Simulation summary

| crystal | space group | case | method | remark | computed minimum direct band gap [eV] | experiment |
|---|---|---|---|---|---|---|
| Mg$_{2}$Zn$_{3}$CdO$_{6}$ | #8 | - | GGA-PBEsol | - | 1.136 | - |
| WMoS2Se2 | P-6m2 | -1.5% biaxial strain in the (0001) plane | GGA-PBE | - | 1.377 | WMoS2Se2 (alloy, P63/mmc): optical gap 1.74 eV (nanostructure, UV-Vis absorbance) |
| HfS3 | P21/m | - | DFT-LDA | - | 1.043 | HfS3 (monoclinic ZrSe3-type, P21/m): smallest direct gap 2.3 eV (nanostructure, UV-vis-NIR absorption) |
| AlB$_{2}$P$_{2}$As | #44 | -1% uniaxial strain parallel to [010] | HSE06@PBE | doubtful: the step to a band edge, which was taken from another method's bands, may not hold here | 1.121 | - |